| Crystal | Space group | Case | Method | Remark | Result | expt. |
|---|---|---|---|---|---|---|
| C8H6Te2 | P2_1/c, No. 14 | - | PBEsol+D3(BJ) | doubtful | direction-averaged hole mass mh (harmonic mean) 1.747 m₀ | - |
| ordered Ba0.5Sr0.5Ga2O4 | P1, No. 1 | lattice fixed to that of BaSrAl4O8 | r²SCAN | - | direction-averaged hole mass mh (harmonic mean) 1.333 m₀ | - |
| Cu2ZnO4 | I41/a | - | PBEsol | doubtful | direction-averaged hole mass mh (harmonic mean) 3.641 m₀ | - |
| C3H12AlN | R3m, No. 160 | +3.6% (11-20) biaxial strain | rVV10 | doubtful | direction-averaged hole mass mh (harmonic mean) 3.527 m₀ | - |
| SnAg2MgSe4 | I-42m, No. 121 | - | TASK | - | direction-averaged hole mass mh (harmonic mean) 0.406 m₀ | - |
| C2H12F6N6Ti | C2/m, No. 12 | -1.2% (001) biaxial strain | rVV10 | doubtful | direction-averaged hole mass mh (harmonic mean) 2.371 m₀ | - |
| Mg3Sr2BaO6 | C2, No. 5 | +3% [100]/[010] shear strain | EV93 | - | direction-averaged hole mass mh (harmonic mean) 3.026 m₀ | - |
| TiCs2Cl4IBr | I4mm, No. 107 | - | r²SCAN | - | direction-averaged hole mass mh (harmonic mean) 1.053 m₀ | - |
| Sr2Sc2O5 | P4/mmm | - | LDA | - | direction-averaged hole mass mh (harmonic mean) 1.162 m₀ | - |
| Cd2PbSTe2 | Imm2, No. 44 | - | mBEEF | - | direction-averaged hole mass mh (harmonic mean) 0.796 m₀ | - |
| SrBa2Cl6 | P-62m, No. 189 | - | r2SCAN+D3(BJ) | - | direction-averaged hole mass mh (harmonic mean) 1.265 m₀ | - |
| XeC2O4F2 | C2/m, No. 12 | - | r2SCAN+D3(BJ) | doubtful | direction-averaged hole mass mh (harmonic mean) 4.257 m₀ | - |
| carbon disulfide (CS2) | Pbcn, No. 60 | external pressure of 1.5 GPa | optB88-vdW | - | direction-averaged hole mass mh (harmonic mean) 0.849 m₀ | - |
| C4H4O2 | P-1, No. 2 | external pressure of 1 GPa | GLLB-SC | doubtful | direction-averaged hole mass mh (harmonic mean) 3.111 m₀ | - |
| Sn4S3Se | Amm2 | at 1.5 GPa | rev-vdW-DF2 | doubtful: the gap is so narrow that the bands may be inverted | direction-averaged hole mass mh (harmonic mean) 0.094 m₀ | - |
| gaspéite (nickel carbonate) | - | +2% strain along the [1-100] axis, no transverse cell relaxation | PBEsol | not the ground state | direction-averaged hole mass mh (harmonic mean) 1.864 m₀; maximum local spin moment 1.595 μB; energy difference ΔE with respect to the unstrained lattice 2.900 meV per atom; uniaxial normal stress (compression negative) 5.798 GPa | NiCO3 (R-3c): ordered moment 1.9 μB (for Ni, at 4.5 K, by neutron diffraction, on a powder) |